Simulation summary

DFT-PBEsol gives Ni4MgGe (space group No. 187) (at p = 10 GPa) a volume of 11.1 Å³ per atom.

DFT (LDA) gives InGaAl2O6 (space group No. 8) (ε_biax = +1% in the (001) plane) a volume of 10.2 Å³ per atom.

DFT-PBE gives Bi4P3Cl3 (space group Cm) a volume of 29.1 Å³ per atom.

Experimentally, Al (Fm-3m) has a volume of 16.41 Å³/atom (diffraction). PBE+D3(BJ)-ATM gives dhcp Al (space group P63/mmc) (started as P63/mmc) a volume of 15.9 Å³ per atom.

DFT-PBEsol predicts that EuGeSb2 (space group No. 156) has a volume of 32.4 Å³ per atom.

DFT-PBE gives Al5GaAs6 (space group P31m) a volume of 23.5 Å³ per atom.

PET-OMat-S (machine-learned potential) predicts that WMoMnB2 (space group No. 65) (ε_biax = -2.25% in the (001) plane) has a volume of 10.4 Å³ per atom.

DFT-PBEsol gives NaLiAs2Se4 (space group No. 8) (uniaxial [010] strain of +1%) a volume of 22.5 Å³ per atom.

LAK predicts that ZrTi4N5 (space group No. 166) (ε_biax = -0.8% in the (10-10) plane) has a volume of 10.2 Å³ per atom.

vdW-DF2 predicts that GeSnO2 (space group No. 99) has a volume of 19.7 Å³ per atom.

PBE+D3(BJ) gives NbS2 (space group P-3m1) a volume of 18.2 Å³ per atom.

DFT-PBEsol gives Cu4Cl3Br (space group No. 156) (uniaxial [1-100] strain of +2.4%) a volume of 19.3 Å³ per atom.

In experiments on ZnS (P63mc), the volume is 19.81 Å³/atom (4-layer polytype, diffraction). PET-OMAD-S (machine-learned potential) gives 4H-ZnS a volume of 19.2 Å³ per atom.

GFN1-xTB (tight binding) gives CuPt-ordered Ga2PAs (space group R3m) a volume of 23.2 Å³ per atom.

PET-OMat-S (machine-learned potential) gives InGaNAs (space group No. 160) a volume of 19.7 Å³ per atom.

In the lab, AgGaS2 (I-42d) shows a volume of 21.15 Å³/atom (diffraction). DFT (LDA) gives tetragonal AgGaS2 a volume of 20.5 Å³ per atom.

rev-vdW-DF2 gives ScAlB2N4 (space group No. 156) a volume of 8.7 Å³ per atom.

PBEsol+U predicts that VAlSe3 (space group No. 155) has a volume of 20.5 Å³ per atom.

In the lab, Sb (R-3m) shows a volume of 29.99 Å³/atom (78 K, diffraction). DFT-PBEsol gives rhombohedral Sb (space group R-3m) a volume of 29.9 Å³ per atom.

DFT-PBE predicts that HfNbO4 (space group No. 11) has a volume of 11.2 Å³ per atom.

PBE+U gives CdV2B2O7 (space group No. 167) a volume of 14.8 Å³ per atom.

DFT (r2SCAN) predicts that FeCoB (space group No. 69) has a volume of 8.9 Å³ per atom.

Stillinger-Weber (force field) predicts that CdZnSeTe (space group No. 160) has a volume of 27.8 Å³ per atom.

PET-OMat-S (machine-learned potential) gives GeSn2N4 (space group No. 11) (uniaxial [001] strain of +3%) a volume of 15.8 Å³ per atom.

DFT-PBEsol gives ZrRuN2 (space group No. 156) (at p = 10 GPa) a volume of 10.8 Å³ per atom.

PET-MAD-S 1.6+D3(BJ) (machine-learned potential) predicts that HfZrI8 (space group P2) has a volume of 40.1 Å³ per atom.

Experimentally, unstrained NaOH (P21/m) has a volume of 10.98 Å³/atom (diffraction). PET-OMat-S (machine-learned potential) predicts that monoclinic NaOH (space group P21/m) (-3% uniaxial strain along [100]) has a volume of 11.0 Å³ per atom.

PBE+D3(BJ) predicts that W4S3Se5 (space group P3m1) has a volume of 18.8 Å³ per atom.

DFT (r2SCAN) gives CuAu-I ordered InGaAs2 (space group No. 115) a volume of 25.6 Å³ per atom.

DFT-PBEsol predicts that ZrPtCo2Si4 (space group No. 6) (at p = 8 GPa) has a volume of 13.0 Å³ per atom.

Experiment gives SnSb (Fm-3m) a volume of 28.79 Å³/atom (diffraction). PET-MAD-S 1.6 (machine-learned potential) gives SnSb (space group No. 191) a volume of 28.2 Å³ per atom.

DFT-PBE predicts that Mn2SO4 (space group No. 13) has a volume of 16.5 Å³ per atom.